Formula; Symmetry; System; experimental value; Method; Remark; Result
AgSnBi; F-43m; -; -; LDA; -; "elastic constant C44 3.79 GPa; Poisson's ratio (Hill average) 0.449; longitudinal speed of sound in a polycrystal 2.959 km/s; transverse speed of sound in a polycrystal 0.901 km/s; elastic Debye temperature 103.3 K"
Zr6PtSb2; P-62m; +3.6% biaxial strain in the (11-20) plane; -; r2SCAN+SOC; -; "density of states within about 0.2 eV of the Fermi level 0.716 states/eV per atom; energy relative to the unstrained cell 33.60 meV/atom; mean in-plane stress, positive in tension 6.428 GPa"
tetragonal strontium indium oxide (Sr2In2O5); #121; -; Sr2In2O5 (Ima2): volume 15.46 Å³/atom (diffraction); MACE-MPA-0 (machine-learned potential); -; volume 16.8 Å³/atom
cubic intermetallic Ca2NiPd; #225; -; -; WC; -; "density of states within about 0.2 eV of the Fermi level 0.431 states/eV per atom; mean Fermi velocity 4.178 10⁵ m/s"
KScO2; P63/mmc; on the lattice of KLuO2; -; HSE06; -; calculated band gap 5.35 eV
Ga4SeS3; Cm; -; -; LDA; -; hole mass (harmonic mean over directions) 0.306 m_e
chalcopyrite silver gallium selenide; #122; -; bulk modulus 54.8 GPa (chalcopyrite); r2SCAN; -; bulk modulus 58 GPa
orthorhombic magnesium cadmium selenide (MgCd2Se3); #36; biaxial ε_∥ = +2%, (001) plane; -; WC; without LO-TO splitting; highest zone-center phonon frequency 273 cm-1
In4Ga2P3As3; P3m1; -; -; PBEsol; -; bulk modulus 64 GPa
orthorhombic B3AlP3As; #38; -; -; r2SCAN; -; "lattice constant a 3.391 Å; lattice constant b 6.927 Å; lattice constant c 9.813 Å; density 3.274 g/cm³; mean distance to the nearest neighbour 2.070 Å; shortest distance from As to its first shell of neighbours 2.040 Å"
orthorhombic tin silicide (SnSi3); #44; uniaxial ε_[001] = +1.6%, ε_⊥ = 0; -; CHGNet 0.3.0 (machine-learned potential); without LO-TO splitting; highest zone-center phonon frequency 345 cm-1
trigonal Hf3C2N; #164; -; -; HSE06; without LO-TO splitting; highest zone-center phonon frequency 674 cm-1
monoclinic Cu2HgTiSSe3; #8; -; -; CAM-B3LYP; -; calculated band gap 3.55 eV
rhombohedral Ge3Sn; #160; -; -; PBEsol; without LO-TO splitting; highest zone-center phonon frequency 262 cm-1
rhombohedral AlB4As5; #160; -; -; PET-MAD-S 1.6 (machine-learned potential); -; formation energy -0.06 eV/atom
orthorhombic HfSn2GeO8; #47; -; -; HSE06; -; calculated band gap 3.10 eV